Rb3Au3Bi2 (R-3m)
functional: hybrid DFT (HSE06)
theoretical minimum direct band gap: 1.64 eV

PbO (lead monoxide) (Ibam)
functional: hybrid DFT (HSE06)
theoretical minimum direct band gap: 3.15 eV
measured: PbO (P4/nmm): smallest direct gap 2.84 eV (300 K, optical absorption)

Cs4IrO4 (C2/m)
functional: DFT (r2SCAN)
theoretical minimum direct band gap: 1.00 eV

ThOTe (thorium oxytelluride) (P4/nmm)
functional: hybrid DFT (HSE06)
theoretical minimum direct band gap: 1.42 eV
measured: optical gap 1.45 eV (at an unstated temperature, by optical absorption, on a single crystal)

Cu2SnO2 (P21/c)
functional: DFT (r2SCAN)
theoretical minimum direct band gap: 1.36 eV

hexagonal potassium fluorogermanate (P63mc)
functional: HSEsol
theoretical minimum direct band gap: 8.86 eV
volumetric mass density: 3.37 g/cm^3
decomposition energy (negative if stable): -61 meV atom⁻¹
measured: K2GeF6 (cubic, Fm-3m): density 3.01 g/cm³

Mg4SiN4 (P-43m)
functional: hybrid DFT (HSE06)
theoretical minimum direct band gap: 3.03 eV

Ca2CdP2 (Cmc21)
functional: hybrid DFT (HSE06)
theoretical minimum direct band gap: 2.09 eV
measured: optical gap 1.98 eV (at an unstated temperature, by optical measurements)

BiSeBr (P3m1)
functional: hybrid DFT (HSE06)
theoretical minimum direct band gap: 1.87 eV
measured: BiSeBr (Pnma): smallest direct gap 1.54 eV (film, room-temperature photoluminescence peak)

LuAgF4 (P-6)
functional: hybrid DFT (HSE06)
theoretical minimum direct band gap: 4.56 eV

KCuSe (P63/mmc)
functional: hybrid DFT (HSE06)
theoretical minimum direct band gap: 1.39 eV

Li6AsF3 (P-3)
functional: hybrid DFT (HSE06)
theoretical minimum direct band gap: 1.62 eV

Ni2F5 (P-1)
functional: r²SCAN+U
theoretical minimum direct band gap: 0.79 eV

Li3TaSe4 (P-43m)
functional: hybrid DFT (HSE06)
theoretical minimum direct band gap: 3.80 eV

ZnGaZrN3 (R3m)
functional: hybrid DFT (HSE06)
theoretical minimum direct band gap: 3.40 eV

SrFeO2Cl (Cmcm)
functional: r²SCAN+U
theoretical minimum direct band gap: 2.27 eV

BaBeC3 (P4/nmm)
functional: hybrid DFT (HSE06)
theoretical minimum direct band gap: 0.66 eV

BaLa2S4 (I-42d)
functional: hybrid DFT (HSE06)
theoretical minimum direct band gap: 3.07 eV

Ga(OH)F2 (C2/c)
functional: hybrid DFT (HSE06)
theoretical minimum direct band gap: 5.88 eV

Cs3YF6 (Fm-3m)
functional: hybrid DFT (HSE06)
theoretical minimum direct band gap: 7.88 eV

rhombohedral SbI3 (R-3)
functional: hybrid DFT (HSE06)
theoretical minimum direct band gap: 2.61 eV
measured: band gap 2.3 eV

TlCdI2Cl (Pmc21)
functional: hybrid DFT (HSE06)
theoretical minimum direct band gap: 2.44 eV

Ra2PdWO6 (Fm-3m)
functional: DFT (r2SCAN)
theoretical minimum direct band gap: 1.77 eV

SrPb3Se4 (Pm-3m)
functional: hybrid DFT (HSE06)
theoretical minimum direct band gap: 0.84 eV

Lu(SeO3)F (P21/m)
functional: hybrid DFT (HSE06)
theoretical minimum direct band gap: 5.50 eV

KWF7 (Cmcm)
functional: hybrid DFT (HSE06)
theoretical minimum direct band gap: 6.15 eV

RbMn2NTe (I4mm)
functional: DFT (r2SCAN)
theoretical minimum direct band gap: 0.84 eV

Ag2CO3 (silver(I) carbonate) (C2/c)
functional: hybrid DFT (HSE06)
theoretical minimum direct band gap: 2.94 eV

PbBi2O6 (P-31m)
functional: DFT (r2SCAN)
theoretical minimum direct band gap: 1.31 eV

SrHgO2 (R-3m)
functional: r²SCANh
theoretical minimum direct band gap: 4.04 eV
volumetric mass density: 6.61 g/cm^3
decomposition energy (negative if stable): -163 meV atom⁻¹

GaSe3S3Cl3 (P-1)
functional: r²SCAN+D4
theoretical minimum direct band gap: 2.14 eV

Rb2CuInI6 (I4)
functional: hybrid DFT (HSE06)
theoretical minimum direct band gap: 0.85 eV